First-principles data

When tetragonal RhZr₅ (No. 123) is calculated with r²SCAN, the E_f is -0.26 eV/atom.
When HgBr2 (P-3m1) is calculated with r2SCAN+rVV10, the E_f is -0.52 eV/atom. When HgBr2 (Cmc21) is measured, the formation enthalpy is -169 kJ/mol (at 298 K).
When tetragonal ZnRu₂Nb (No. 123) is calculated with r²SCAN, the E_f is -0.32 eV/atom.
We ran r²SCAN on Y2AlGe (Amm2) and found that its E_f is -0.80 eV/atom.
When monoclinic ScCuTlBr₆ (No. 5) is calculated with r2SCAN+rVV10, the E_f is -1.17 eV/atom.
We ran r²SCAN on monoclinic InZn₂TeO₆ (No. 15) and found that its E_f is -1.42 eV/atom.
We ran r2SCAN+rVV10 on monoclinic trichloroethane (C₂H₃Cl₃) (No. 14) and found that its E_f is -0.33 eV/atom.
We ran r²SCAN on CaRhPdP2 (I-4m2) and found that its E_f is -0.96 eV/atom.
When Ca3Ga2Sb4 (Pnnm) is calculated with r2SCAN+rVV10, the E_f is -0.79 eV/atom.
When WCo6Al5 (Cmmm) is calculated with r²SCAN, the E_f is -0.42 eV/atom.
We ran r²SCAN on Sc2ZrCu3 (Cmmm) and found that its E_f is -0.20 eV/atom.
When triclinic MnLiHP₂O₇ (No. 2) is calculated with r2SCAN+U, the E_f is -2.31 eV/atom.
When tetragonal sodium tetrafluorobromate (NaBrF₄) (No. 140) is calculated with r²SCAN, the E_f is -1.68 eV/atom.
We ran r²SCAN on tetragonal Ga₄AgLa₅ (No. 123) and found that its E_f is -0.55 eV/atom.
We ran r²SCAN on rhombohedral Nb₄Ta₂Ba₇O₂₁ (No. 166) and found that its E_f is -3.22 eV/atom.
When orthorhombic lead manganese tungstate (No. 62) is calculated with r2SCAN+U, the E_f is -1.89 eV/atom.
When tetragonal Ru₃TaSi₂ (No. 123) is calculated with r²SCAN, the E_f is -0.58 eV/atom.
We ran r²SCAN on orthorhombic PtGeTe (No. 29) and found that its E_f is -0.49 eV/atom.
When triclinic C₂₂H₂₈CoN₂O₁₀ (No. 2) is calculated with r2SCAN+rVV10, the E_f is -0.42 eV/atom.
We ran r2SCAN+U+rVV10 on tetragonal CrIn₂Br₄ (No. 139) and found that its E_f is -0.78 eV/atom.
We ran r²SCAN on rhombohedral Al₂GaPd₄Y (No. 166) and found that its E_f is -0.83 eV/atom.
When Ba2Co2F11 (P32) is calculated with r2SCAN+U, the E_f is -2.80 eV/atom.
We ran r²SCAN on TiPdCu (Pnma) and found that its E_f is -0.46 eV/atom.
When BaPb4S5 (Immm) is calculated with r2SCAN+rVV10, the E_f is -1.02 eV/atom.
We ran r2SCAN+rVV10 on triclinic C₅H₆F₆O₂ (No. 1) and found that its E_f is -1.03 eV/atom.
When rhombohedral Li₃AgN₄O₁₂ (No. 155) is calculated with r²SCAN, the E_f is -0.84 eV/atom.
When cubic AgCu₄Zr (No. 216) is calculated with r²SCAN, the E_f is -0.16 eV/atom.
When hexagonal SnGa₅Ca₅ (No. 187) is calculated with r²SCAN, the E_f is -0.58 eV/atom.
When triclinic C₁₀H₁₁N₃O₃ (No. 2) is calculated with r2SCAN+rVV10, the E_f is -0.14 eV/atom.
We ran r²SCAN on monoclinic Cu₂Pd₂Fe (No. 12) and found that its E_f is -0.09 eV/atom.
When rhombohedral WNb₆ (No. 148) is calculated with r²SCAN, the E_f is -0.01 eV/atom.
When K4H3Cl (Cmmm) is calculated with r2SCAN+rVV10, the E_f is -0.79 eV/atom.